Formula & Case & Functional & Remark & Result & measured \\
\hline
CsCl-type CoAl & -1% biaxial strain in the (001) plane & PET-OMat-S (machine-learned potential) & without LO-TO splitting & ω_max(Γ) 332 cm-1 & - \\
2H-WSe2 & - & PBE+D3(BJ) & - & harmonic mean of the directional hole effective masses 0.830 m₀ & WSe2 (2H (Bernal-stacked) bilayer, P63/mmc): hole mass 0.38 m_e (few layers, 2 layers, scanning SET compressibility) \\